Simulation summary

r²SCAN+rVV10 run on ThSbTe [P4/nmm] finished: E_form = -1.2 eV atom⁻¹
r²SCAN+rVV10 run on Ba5Te4I4Cl2 [P4/n] finished: E_form = -2.0 eV atom⁻¹
r²SCAN run on IrLi2Si [F-43m] finished: E_form = -0.6 eV atom⁻¹
r²SCAN+rVV10 run on AuRbS2 [P4/mbm] finished: E_form = -0.7 eV atom⁻¹
r²SCAN+rVV10 run on Tl2HgSnSe4 [I-42m] finished: E_form = -0.4 eV atom⁻¹
r²SCAN+rVV10 run on Ag2KP [P4/nmm] finished: E_form = -0.3 eV atom⁻¹
r²SCAN+rVV10 run on zeta-V2O5 [C2/m] finished: E_form = -2.5 eV atom⁻¹; vs experimental value: V2O5 (Pmmn): formation enthalpy -373 kcal/mol (298 K)
r²SCAN+rVV10 run on Tl2Te3 [Cc] finished: E_form = -0.2 eV atom⁻¹; vs experimental value: Tl2Te3 (C2/c): formation enthalpy -90.2 kJ/mol (at 298 K, by electromotive force measurements)
r²SCAN run on WHfLi2O6 [R3] finished: E_form = -2.8 eV atom⁻¹
r²SCAN+rVV10 run on CuLiS [P63/mmc] finished: E_form = -0.8 eV atom⁻¹
r²SCAN+D4 run on HfTe3 [P21/m] finished: E_form = -0.7 eV atom⁻¹
r²SCAN+rVV10 run on MgP4 [P21/c] finished: E_form = -0.4 eV atom⁻¹
r²SCAN+rVV10 run on Ga5Te6Cl3 [Pm] finished: E_form = -0.7 eV atom⁻¹
r²SCAN run on Cs2Na3C2N7 [P1] finished: E_form = -0.4 eV atom⁻¹
r²SCAN run on Zn8AgMo [P-3m1] finished: E_form = 0.0 eV atom⁻¹
r²SCAN run on Co4Ca3Ge4 [I-43m] finished: E_form = -0.4 eV atom⁻¹
r²SCAN+rVV10 run on In2CaTe [I4/mmm] finished: E_form = -0.7 eV atom⁻¹
r²SCAN+rVV10 run on Mo2Ag2O7 [P21] finished: E_form = -1.6 eV atom⁻¹
r²SCAN run on HgCuLiS2 [P3m1] finished: E_form = -0.6 eV atom⁻¹
r²SCAN+rVV10 run on Ba2SrIn2O6 [I4/mmm] finished: E_form = -2.5 eV atom⁻¹
r²SCAN run on LiSbN2 [R-3m] finished: E_form = -0.1 eV atom⁻¹
HSE06 run on HBO2 [R-3m] finished: E_form = -1.2 eV atom⁻¹; vs experimental value: HBO2 (phase not stated): formation enthalpy -794.25 kJ/mol, or -2.058 eV/atom (298.15 K)
r²SCAN run on ZnCa2Si3 [P-6m2] finished: E_form = -0.4 eV atom⁻¹
r²SCAN+D4 run on Hg2SO4 [P2/c] finished: E_form = -1.1 eV atom⁻¹; vs experimental value: formation enthalpy -743.1 kJ/mol (monoclinic, 298 K)
r²SCAN+D4 run on As8O13 [R-3m] finished: E_form = -1.3 eV atom⁻¹
r²SCAN+rVV10 run on Ca2Zn2Br [R-3m] finished: E_form = -0.9 eV atom⁻¹
r²SCAN run on InHf2N [P63/mmc] finished: E_form = -1.1 eV atom⁻¹
r²SCAN run on Lu2C3N6 [R32] finished: E_form = -0.9 eV atom⁻¹
r²SCAN run on Sc2NF [R-3m] finished: E_form = -2.3 eV atom⁻¹
PBEsol run on RbTaO3 [R3m] finished: E_form = -2.7 eV atom⁻¹
r²SCAN+rVV10 run on Ir2Y4Na3I6 [Pm] finished: E_form = -1.2 eV atom⁻¹
PBEsol run on Os4TcSc3 [Im-3m] finished: E_form = -0.2 eV atom⁻¹